When NiPdSi<sub>2</sub> (nickel palladium silicide) (space group P2<sub>1</sub>/m, no. 11) is calculated with PBE, the enthalpy of formation is -0.50 eV/atom.

We ran r2SCAN on SnGeSi<sub>6</sub> (space group Amm2, no. 38) (+0.8% uniaxial strain along [010]) and found that its longest Sn bond length in the first coordination shell is 2.543 Å and its strain averaged over the two transverse directions is -0.166 %.

When AuBr (gold bromide) (space group P6<sub>3</sub>mc, no. 186) is calculated with PBE (remark: doubtful: it includes the strain energy of another functional's geometry), the structural energy difference relative to the I41/amd form is 247.6 meV atom⁻¹.

We ran GFN1-xTB (tight binding) on rutile TiO2 (space group P42/mnm) (-1.2% uniaxial strain along [001]) and found that its E(ε) − E(0) is 1.100 meV atom⁻¹ and its uniaxial normal stress (compression negative) is -3.205 GPa.

Experiment gives PbTiO3 (P4mm) a formation enthalpy of -1145.2 kJ/mol (tetragonal, 298 K). We ran r2SCAN on tetragonal perovskite PbTiO<sub>3</sub> and found that its enthalpy of formation is -2.55 eV/atom.

When NbTaN<sub>2</sub> (niobium tantalum nitride) (space group P-6m2, no. 187) is calculated with PBEsol, the enthalpy of formation is -1.37 eV/atom.

We ran LAK on TiW<sub>2</sub>NbC<sub>4</sub> (titanium tungsten niobium carbide) (space group Pmm2, no. 25) (at 15 GPa) and found that its D(E) averaged from about 0.2 eV below to about 0.2 eV above E<sub>F</sub> is 0.507 states/eV per atom.

Experimentally, BaMg2Bi2 (P-3m1) has a volume of 33.63 Å³/atom (diffraction). When intermetallic BaMg<sub>2</sub>Bi<sub>2</sub> (space group P-3m1, no. 164) is calculated with LAK, the volume per atom is 36.2 Å³ per atom.

When Ga<sub>5</sub>AlN<sub>6</sub> (gallium aluminum nitride) (space group Cm, no. 8) is calculated with PBE, the calculated E<sub>g</sub>^dir is 2.282 eV.

When Ta3Nb5N8 (space group P3m1) is calculated with MACE-MPA-0 (machine-learned potential), the incompressibility is 405 GPa.

When RbKMnF<sub>4</sub> (rubidium potassium manganese fluoride) (space group I4mm, no. 107) is calculated with r2SCAN, the effective mass of electrons is 0.51 m0.

Measurements on unstrained MoN (hexagonal, ordered, P63mc) find a band gap of 0 eV (a metal, no gap). We ran LDA on MoN (space group P63/mmc) (+1.6% uniaxial strain along [0001], other dimensions held) and found that its calculated energy gap is 0.00 eV.

When WMoS4 (space group P-6m2) (+1.2% biaxial strain in the (0001) plane) is calculated with GFN1-xTB (tight binding) (remark: doubtful: it relaxed to a cell whose proportions differ from the given one's by over 8%), the volume per atom is 17.7 Å³ per atom.

When intermetallic Au<sub>3</sub>CuSn<sub>4</sub> (space group P2/m, no. 10) (-1% uniaxial strain along [001]) is calculated with LDA, the volume per atom is 20.9 Å³ per atom.

We ran optB88-vdW on MoNbTi<sub>2</sub>O<sub>8</sub> (molybdenum niobium titanium oxide) (space group C2/m, no. 12) and found that its volume per atom is 11.2 Å³ per atom.

We ran PBEsol on Pt<sub>8</sub>GeSi<sub>7</sub> (space group Pm, no. 6) (-1% uniaxial strain along [001]) and found that its D(E) averaged from about 0.4 eV below to about 0.4 eV above E<sub>F</sub> is 0.249 states/eV per atom, its E(ε) − E(0) is 0.990 meV atom⁻¹ and its uniaxial normal stress (compression negative) is -2.073 GPa.

When Ba<sub>2</sub>RuTaO<sub>6</sub> (barium ruthenium tantalum oxide) (space group Fm-3m, no. 225) is calculated with PBE, the volume per atom is 13.7 Å³ per atom.

When a sheet of Zr2As2ClBr is calculated with PBEsol, the enthalpy of formation is -1.03 eV/atom.

We ran r2SCAN on NaCuTe (sodium copper telluride) (space group P4/nmm, no. 129) and found that its lowest zone-center optical phonon frequency (negative if imaginary) is -29.34 1/cm.

We ran PBE on Au<sub>2</sub>BiSbSe<sub>4</sub> (space group Cc, no. 9) (on the lattice of Au2BiSbS4) and found that its effective mass of electrons is 0.57 m0.

We ran HSE06@PBE on HfSi<sub>3</sub>O<sub>8</sub> (space group Fmm2, no. 42) and found that its calculated E<sub>g</sub>^dir is 6.544 eV.

When ZrMoSeTe<sub>3</sub> (space group P3m1, no. 156) is calculated with rev-vdW-DF2, the enthalpy of formation is -0.61 eV/atom.

We ran PET-OMat-S (machine-learned potential) on InAlSb2 (space group P3m1) and found that its lowest zone-center optical phonon frequency (negative if imaginary) is 37.03 1/cm.

We ran PBE on NbWV<sub>2</sub>O<sub>8</sub> (niobium tungsten vanadium oxide) (space group P2/m, no. 10) (+2% uniaxial strain along [100], other dimensions held) and found that its magnetic moment per atom is 0.34 μB/atom.